With DFT-r2SCAN, we obtain for AgPtB (space group P3̄m1) (4/4 superlattice) a volumetric mass density of 12.96 g/cm^3, a nearest-neighbor distance averaged over all atoms of 2.239 Å, a length of lattice vector a of 2.972 Å, a c of 21.02 Å, a mean interatomic distance between platinum and its 3 nearest neighbouring atoms of 2.191 Å and a mean interatomic distance between silver and its 3 nearest neighbouring atoms of 2.291 Å.
Calculations on ScInTeSe (space group Pm) (1/1 superlattice) with DFT-PBEsol yield a volumetric mass density of 5.696 g/cm^3, a nearest-neighbor distance averaged over all atoms of 2.858 Å, a length of lattice vector a of 6.837 Å, a b-axis lattice constant of 3.961 Å, a c of 8.197 Å and a β (conventional cell) of 105.8 °.
With DFT-r2SCAN, we obtain for Zr₂PdAuGa₂ (space group P3̄m1) (2/2 superlattice) a volumetric mass density of 9.776 g/cm^3, a nearest-neighbor distance averaged over all atoms of 2.704 Å, a length of lattice vector a of 4.471 Å, a c of 12.27 Å, a mean interatomic distance between palladium and its 11 nearest neighbouring atoms of 2.850 Å and a mean interatomic distance between gold and its 11 nearest neighbouring atoms of 2.968 Å.
With DFT-PBEsol, we obtain for Zn3Ir3Co2 (space group Pmmm) (1 + 1 superlattice) a volumetric mass density of 14.39 g/cm^3, a nearest-neighbor distance averaged over all atoms of 2.598 Å, a length of lattice vector a of 3.581 Å, a b-axis lattice constant of 3.778 Å, a c of 7.595 Å and a mean interatomic distance between iridium and its 12 nearest neighbouring atoms of 2.633 Å.
Calculations on AgIn₃SbAsSe₂ (space group Pmm2) (3/3 superlattice) with DFT-r2SCAN yield a volumetric mass density of 5.594 g/cm^3, a nearest-neighbor distance averaged over all atoms of 2.671 Å, a length of lattice vector a of 4.399 Å, a b-axis lattice constant of 13.21 Å, a c of 12.37 Å and a mean interatomic distance between antimony and its 4 nearest neighbouring atoms of 2.792 Å.
With DFT-r2SCAN, we obtain for WC-type tantalum carbide (space group P6̄m2) a volumetric mass density of 13.88 g/cm^3, a nearest-neighbor distance averaged over all atoms of 2.270 Å, a length of lattice vector a of 3.050 Å, a c of 2.865 Å and a mean interatomic distance between tantalum and its 6 nearest neighbouring atoms of 2.270 Å. Measurements on TaC (Fm-3m) find a density of 14.3 g/cm³ (298 K).
Calculations on LaPtCu₂ (space group R3m) with DFT-r2SCAN yield a volumetric mass density of 9.829 g/cm^3, a nearest-neighbor distance averaged over all atoms of 2.622 Å, a length of lattice vector a of 4.271 Å, a c of 14.79 Å and a mean interatomic distance between platinum and its 10 nearest neighbouring atoms of 2.807 Å.
With DFT-r2SCAN, we obtain for rock-salt ZnTe (space group Fm-3m) a volumetric mass density of 6.812 g/cm^3, a nearest-neighbor distance averaged over all atoms of 2.865 Å, a length of lattice vector a of 5.730 Å and a mean interatomic distance between zinc and its 6 nearest neighbouring atoms of 2.865 Å. When ZnTe (F-43m) is measured, the density is 5.7 g/cm³ (300 K).
Calculations on Y₄CdAuZn₂ (space group Pmm2) (1/1 superlattice) with DFT-r2SCAN yield a volumetric mass density of 7.017 g/cm^3, a nearest-neighbor distance averaged over all atoms of 3.084 Å, a length of lattice vector a of 3.625 Å, a b-axis lattice constant of 5.104 Å, a c of 10.18 Å and a mean interatomic distance between gold and its 8 nearest neighbouring atoms of 3.120 Å.
With DFT-PBEsol, we obtain for TiMn₂B (space group Cmcm) a volumetric mass density of 6.803 g/cm^3, a nearest-neighbor distance averaged over all atoms of 2.147 Å, a length of lattice vector a of 2.898 Å, a b-axis lattice constant of 8.650 Å, a c of 6.565 Å and a mean interatomic distance between titanium and its 15 nearest neighbouring atoms of 2.644 Å.
Calculations on Mo2AsP (space group Pmm2) (3 + 3 superlattice) with DFT-r2SCAN yield a volumetric mass density of 8.079 g/cm^3, a nearest-neighbor distance averaged over all atoms of 2.489 Å, a length of lattice vector a of 3.248 Å, a b-axis lattice constant of 3.293 Å, a c of 17.17 Å and a mean interatomic distance between phosphorus and its 6 nearest neighbouring atoms of 2.474 Å.
With DFT-r2SCAN, we obtain for BaSrAg₄Al₂ (space group Amm2) (1/1 superlattice) a volumetric mass density of 5.867 g/cm^3, a nearest-neighbor distance averaged over all atoms of 2.820 Å, a length of lattice vector a of 7.546 Å, a b-axis lattice constant of 4.419 Å, a c of 12.06 Å and a mean interatomic distance between barium and its 19 nearest neighbouring atoms of 3.811 Å.
With DFT-r2SCAN, we obtain for Lu₂NiIrAl₄ (space group C2/m) (2/2 superlattice) a volumetric mass density of 8.401 g/cm^3, a nearest-neighbor distance averaged over all atoms of 2.553 Å, a length of lattice vector a of 9.889 Å, a b-axis lattice constant of 4.070 Å, a c of 13.92 Å and a β (conventional cell) of 90.04 °.
Calculations on Sc₂AlGaN₄ (space group Pm) (1/1 superlattice) with DFT-PBEsol yield a volumetric mass density of 4.075 g/cm^3, a nearest-neighbor distance averaged over all atoms of 1.952 Å, a length of lattice vector a of 4.993 Å, a b-axis lattice constant of 3.338 Å, a c of 5.932 Å and a β (conventional cell) of 90.03 °.
Calculations on PbGe₃C (space group Imm2) with DFT-r2SCAN yield a volumetric mass density of 7.389 g/cm^3, a nearest-neighbor distance averaged over all atoms of 2.313 Å, a length of lattice vector a of 3.247 Å, a b-axis lattice constant of 22.42 Å, a c of 5.396 Å and a mean interatomic distance between lead and its 4 nearest neighbouring atoms of 3.066 Å.
With r2SCAN+D3(BJ), we obtain for CuAuS₂F₂ (space group P2/m) (1/1 superlattice) a volumetric mass density of 5.918 g/cm^3, a nearest-neighbor distance averaged over all atoms of 1.982 Å, a b-axis lattice constant of 5.169 Å, a c of 7.597 Å, a β (conventional cell) of 94.44 ° and a mean interatomic distance between copper and its 3 nearest neighbouring atoms of 2.021 Å.
Calculations on CaMgLa2Ga8 (space group P-4m2) (2 + 2 superlattice) with DFT-r2SCAN yield a volumetric mass density of 5.958 g/cm^3, a nearest-neighbor distance averaged over all atoms of 2.871 Å, a length of lattice vector a of 5.750 Å, a c of 15.18 Å, a mean interatomic distance between calcium and its 16 nearest neighbouring atoms of 3.357 Å and a mean interatomic distance between magnesium and its 16 nearest neighbouring atoms of 3.310 Å.
Calculations on MgCdTeSe (space group Cm) (4/4 superlattice) with DFT-r2SCAN yield a volumetric mass density of 5.784 g/cm^3, a nearest-neighbor distance averaged over all atoms of 2.802 Å, a length of lattice vector a of 13.64 Å, a b-axis lattice constant of 4.115 Å, a c of 14.28 Å and a β (conventional cell) of 100.2 °.
Calculations on zirconium titanate (space group P2₁/m) (4/4 superlattice) with DFT-HSE06 yield a volumetric mass density of 4.360 g/cm^3, a nearest-neighbor distance averaged over all atoms of 1.975 Å, a length of lattice vector a of 5.019 Å, a b-axis lattice constant of 3.129 Å, a c of 19.70 Å and a β (conventional cell) of 90.24 °. In the lab, ZrTiO4 (orthorhombic, Pbcn) shows a density of 5.15 g/cm³ (theoretical density from unit cell).
With DFT-r2SCAN, we obtain for V₂IrRh (space group Cmmm) (1/1 superlattice) a volumetric mass density of 12.23 g/cm^3, a nearest-neighbor distance averaged over all atoms of 2.481 Å, a length of lattice vector a of 5.737 Å, a b-axis lattice constant of 6.710 Å, a c of 5.603 Å and a mean interatomic distance between iridium and its 13 nearest neighbouring atoms of 2.724 Å.
With DFT-r2SCAN, we obtain for CrMoAs₄ (space group P3̄m1) (2/2 superlattice) a volumetric mass density of 6.816 g/cm^3, a nearest-neighbor distance averaged over all atoms of 2.434 Å, a length of lattice vector a of 3.427 Å, a c of 21.45 Å, a mean interatomic distance between chromium and its 6 nearest neighbouring atoms of 2.421 Å and a mean interatomic distance between molybdenum and its 6 nearest neighbouring atoms of 2.507 Å.
Calculations on MgHf₂ (space group R3̄m) with DFT-r2SCAN yield a volumetric mass density of 9.365 g/cm^3, a nearest-neighbor distance averaged over all atoms of 3.072 Å, a length of lattice vector a of 3.192 Å, a c of 22.99 Å and a mean interatomic distance between hafnium and its 12 nearest neighbouring atoms of 3.154 Å.
With DFT-r2SCAN, we obtain for TaNbMn₂Fe₂ (space group Imm2) (1/1 superlattice) a volumetric mass density of 10.84 g/cm^3, a nearest-neighbor distance averaged over all atoms of 2.482 Å, a length of lattice vector a of 4.668 Å, a b-axis lattice constant of 4.845 Å, a c of 6.714 Å and a mean interatomic distance between niobium and its 16 nearest neighbouring atoms of 2.819 Å.
Calculations on InGaP₂ (space group P3m1) (2/2 superlattice) with DFT-r2SCAN yield a volumetric mass density of 4.459 g/cm^3, a nearest-neighbor distance averaged over all atoms of 2.426 Å, a length of lattice vector a of 4.001 Å, a c of 13.24 Å, a mean interatomic distance between indium and its 4 nearest neighbouring atoms of 2.513 Å and a mean interatomic distance between gallium and its 4 nearest neighbouring atoms of 2.413 Å.
Calculations on Ca2MgBeSb2H2 (space group P3m1) (1 + 1 superlattice) with DFT-HSE06 yield a volumetric mass density of 3.756 g/cm^3, a nearest-neighbor distance averaged over all atoms of 2.115 Å, a length of lattice vector a of 4.327 Å, a c of 9.788 Å, a mean nearest-neighbour (NN) separation for beryllium of 1.439 Å and a mean nearest-neighbour (NN) separation for magnesium of 1.879 Å.
Calculations on Tm₂PdPtSb₂ (space group P4̄m2) (1/1 superlattice) with DFT-PBEsol yield a volumetric mass density of 10.59 g/cm^3, a nearest-neighbor distance averaged over all atoms of 2.820 Å, a length of lattice vector a of 4.607 Å, a c of 6.519 Å, a mean interatomic distance between platinum and its 8 nearest neighbouring atoms of 2.822 Å and a mean interatomic distance between palladium and its 8 nearest neighbouring atoms of 2.822 Å.
With DFT-HSE06, we obtain for AgScS2 (space group I-42d) a volumetric mass density of 3.680 g/cm^3, a nearest-neighbor distance averaged over all atoms of 2.482 Å, a length of lattice vector a of 5.801 Å, a c of 11.63 Å and a mean interatomic distance between scandium and its 4 nearest neighbouring atoms of 2.448 Å.
With DFT-PBEsol, we obtain for HoCsS₂ (space group R3̄m) (remark: not the ground state) a volumetric mass density of 5.409 g/cm^3, a nearest-neighbor distance averaged over all atoms of 2.907 Å, a length of lattice vector a of 4.032 Å, a c of 23.68 Å and a mean interatomic distance between sulfur and its 3 nearest neighbouring atoms of 2.734 Å. As measured, it has a = 4.054, c = 24.001 Å.
With DFT-r2SCAN, we obtain for CaPd2SnSi (space group I4mm) a volumetric mass density of 6.671 g/cm^3, a nearest-neighbor distance averaged over all atoms of 2.630 Å, a length of lattice vector a of 4.345 Å, a c of 10.54 Å and a mean interatomic distance between tin and its 5 nearest neighbouring atoms of 2.666 Å.
Calculations on Mg2Cd4AlGa (space group Amm2) (1 + 1 superlattice) with DFT-PBEsol yield a volumetric mass density of 6.159 g/cm^3.
Calculations on CsKRbAu₃As₂ (space group R3̄m) (2/2 superlattice) with DFT-HSE06 yield a volumetric mass density of 6.694 g/cm^3, a nearest-neighbor distance averaged over all atoms of 2.915 Å, a length of lattice vector a of 6.425 Å, a c of 41.56 Å, a mean interatomic distance between rubidium and its 14 nearest neighbouring atoms of 3.751 Å and a mean interatomic distance between potassium and its 14 nearest neighbouring atoms of 3.745 Å.
With DFT-r2SCAN, we obtain for Nb₂NiPt (space group Pmm2) (3/3 superlattice) a volumetric mass density of 11.99 g/cm^3, a nearest-neighbor distance averaged over all atoms of 2.677 Å, a length of lattice vector a of 2.758 Å, a b-axis lattice constant of 13.43 Å, a c of 4.929 Å and a mean interatomic distance between platinum and its 12 nearest neighbouring atoms of 2.812 Å.